formula; space group; system; theory; remark; result; experiment
rocksalt NZr; -; -; PET-OMAD-S (machine-learned potential); -; bulk modulus 240 GPa; bulk modulus = 248 GPa
Ga8P5As3; Pm; +1% biaxial strain in the (100) plane; PET-OMat-S (machine-learned potential); -; volume 22.3 Å³ per atom; -
CN₃NbW₃; No. 8; +3% biaxial strain in the (001) plane; DFT-PBE; -; "lattice constant a 5.896 Å; lattice constant b 5.997 Å; lattice constant c 5.772 Å; density 13.22 g/cm³; mean distance to the nearest neighbour 2.214 Å; shortest distance from Nb to its first shell of neighbours 2.239 Å"; -
LaLuO3; P3m1; -1.2% biaxial strain in the (0001) plane; MACE-MPA-0 (machine-learned potential); without LO-TO splitting; highest zone-center phonon frequency 505 cm⁻¹; -
SiTi; No. 65; at 5 GPa; DFT (LDA); -; volume 13.3 Å³ per atom; -
LuO₈Ta₂Y; No. 5; +2% uniaxial strain along [010]; DFT-r2SCAN; -; calculated smallest direct gap 4.764 eV; -
ordered Hf₀.₂₅Zr₀.₅Ti₀.₂₅O₂; No. 115; -; DFT-PBE; doubtful: it includes the strain energy of another functional's geometry; formation energy -3.28 eV per atom; -
C₃Ta₂Ti; No. 63; -; DFT-PBEsol; -; volume 10.7 Å³ per atom; -